First-principles data

Compound & Symmetry & Method & Result & expt. \\
\hline
orthorhombic ZnCrO$_{4}$ (zinc chromium oxide) & No. 63 & HSE06 & theoretical band-gap energy 3.3 eV & - \\
monoclinic InSb$_{2}$Se$_{3}$ & No. 12 & HSE06 & theoretical direct band gap 0.61 eV; theoretical energy gap including spin-orbit interaction 0.43 eV; ρ$_{calc}$ 5.40 g cm⁻³; energy relative to the most stable decomposition products 153 meV per atom & - \\
ScSi & Pnma & r2SCAN & v$_{F}$ (rms) 4.60 10⁵ m/s; plasma frequency for light polarized along a 2.31 eV; plasma frequency for light polarized along b 5.33 eV; c-axis plasma frequency 2.73 eV & - \\
rhombohedral SrSn$_{3}$Se$_{4}$ (strontium tin selenide) & No. 166 & HSE06 with spin-orbit coupling & HSE06 band gap including spin–orbit coupling 0.42 eV; E$_{inv}$ (HSE06, negative for inverted bands) 0.42 eV; topologically nontrivial band gap calculated with HSE06 0.00 eV & - \\
orthorhombic BaCa$_{2}$C$_{2}$O$_{6}$F$_{2}$ & No. 63 & HSE06 & ΔE$_{f}$ -2.8 eV/atom & - \\
kiddcreekite (WSnCu$_{6}$S$_{8}$) & - & r2SCAN & shear modulus G 25 GPa; modulus of elasticity 67 GPa & - \\
rhombohedral CaTiO$_{3}$ (calcium titanium oxide) & No. 167 & HSE06, on the structure from B3LYP & ε$_{∞}$ (HSE06) 5.05 & CaTiO3 (Pnma): electronic permittivity 5.7 (single crystal, infrared reflectivity fit) \\
Sr6HfO8 & Fm-3m & r2SCAN & ρ$_{calc}$ 5.31 g cm⁻³; energy relative to the most stable decomposition products 24 meV per atom; cohesive energy of the solid 5.83 eV/atom & - \\